Calculated properties

Task: estimate the r2SCAN+U result for phenakite-type Li2MoO4.
Answer: volume 13.4 A^3/atom
When it is measured, the volume is 13.49 Å³/atom (150 K, diffraction).

Q: What does HSE06 hybrid DFT give for K2CuVSe4 in Fddd?
A: The computed minimum direct band gap is 1.75 eV and the computed SOC-corrected band gap is 1.44 eV.

Task: estimate the PET-MAD corrected by r2SCAN, by classical dynamics result for AgSbO3 in Pn-3 (element: Ag, temperature: 600, vacancies: 0).
Answer: log₁₀ of the 600 K Ag self-diffusivity D* (defect-free lattice, may be an upper limit) -4.98 log₁₀ of cm²/s, log₁₀ σ_Ag (ionic, 600 K, perfect crystal, MD with DFT-corrected potential, value or upper limit) -0.17 S/cm and Arrhenius activation energy of silver diffusivity in the pristine bulk crystal from MD simulations using a DFT-corrected machine-learning potential 0.10 eV

Task: estimate the HSE06 hybrid DFT result for CuTaO3 in R-3c.
Answer: computed band-gap energy 2.20 eV
When it is measured, the band gap is 2.23 eV (powder, diffuse reflectance).